DFT results

* Cd2SrF6 (P-31m): WC Debye characteristic temperature from elastic data 279.9 K
* CuMn3Au8 (C2/m): HSE06 density of electronic states g(E) within roughly 0.4 eV on either side of the Fermi level 0.299 states/eV per atom, spin polarization around the Fermi energy -16.03 %, max. atomic spin moment ms 4.493 μ_B
* TiMnRhSn (F-43m): MACE-MPA-0 (machine-learned potential) vL (polycrystal) 4.800 km/s, transverse elastic wave velocity in the polycrystal 2.409 km/s, Debye characteristic temperature from elastic data 322.9 K
* TaZrTiSe6 (P3m1), (0001) in-plane biaxial strain of +0.75%: HSE06 density of electronic states g(E) within roughly 0.2 eV on either side of the Fermi level 0.299 states/eV per atom
* KNa2RbAg2Bi2 (Pm): r2SCAN calculated energy band gap 0.85 eV
* Tl4LiBr3I2 (C2/m): HSE06 lowest Γ-point phonon frequency excluding acoustic modes (imaginary reported as negative) -113.8 cm⁻¹
* Pt2ZrS2Se4 (P3m1): rVV10 lowest Γ-point phonon frequency excluding acoustic modes (imaginary reported as negative) 26.27 cm⁻¹
* AgBa2 (R-3m): PBEsol ΔEf -0.09 eV per atom
* Zn4TeSe3 (P-43m): r2SCAN+D3(BJ)-ATM directionally averaged hole effective mass (harmonic mean) 0.261 m_0, ZnTe–ZnSe mixing energy (F-43m endmembers as reference) 19.60 meV atom⁻¹
* AlMoV4 (P4/mmm), under 2 GPa: LAK calculated energy band gap 0.00 eV
* GaSc4YN6 (Pmmm): PBEsol B0 202 GPa
* LiSi2P3 (Imm2): r2SCAN lowest Γ-point phonon frequency excluding acoustic modes (imaginary reported as negative) 103.5 cm⁻¹
* Ta2W5Nb (I4/mmm): HSE06 ΔEf -0.08 eV per atom
* InCoSc2 (P4/mmm), (100) in-plane biaxial strain of -1.5%: HISS volume 19.3 Å³ per atom
* Mo3Ta4 (P6/mmm): MS1 density of electronic states g(E) within roughly 0.2 eV on either side of the Fermi level 0.887 states/eV per atom
* NiFe2B2 (P2/m): HSE03 magnetic moment 1.24 Bohr magnetons per atom
* cristobalite-type PNO (I2_12_12_1), [100] axis strained by +1.6%, remaining dimensions unchanged: r2SCAN+D4 lowest Γ-point phonon frequency excluding acoustic modes (imaginary reported as negative) 228.3 cm⁻¹, average electronic part of the relative permittivity 3.047, n∞ (orientational average) 1.746
* PbHfGe2O8 (Cmmm): LDA volume 11.0 Å³ per atom
* CuCeGe (P6_3/mmc): PET-OMat-S (machine-learned potential) volume 20.6 Å³ per atom [experiment: volume 21.28 Å³/atom (diffraction)]
* Cu2MgSrGe2 (P-3m1), at the lattice parameters of SrMgZn2Ge2: HSE06 density of electronic states g(E) within roughly 0.2 eV on either side of the Fermi level 0.431 states/eV per atom
* magnesium germanium arsenide (Pna2_1): PET-OMat-S (machine-learned potential) ΔEf -0.26 eV per atom
* NbTaIn2O8 (P2): N12 (remark: doubtful: it includes the strain energy of another functional's geometry) ΔEf -2.29 eV per atom
* ZrSi2O6 (C2/m): r2SCANh calculated minimum direct band gap 5.281 eV
* LiNaSe (P4_2/mmc): optB86b-vdW volume 22.5 Å³ per atom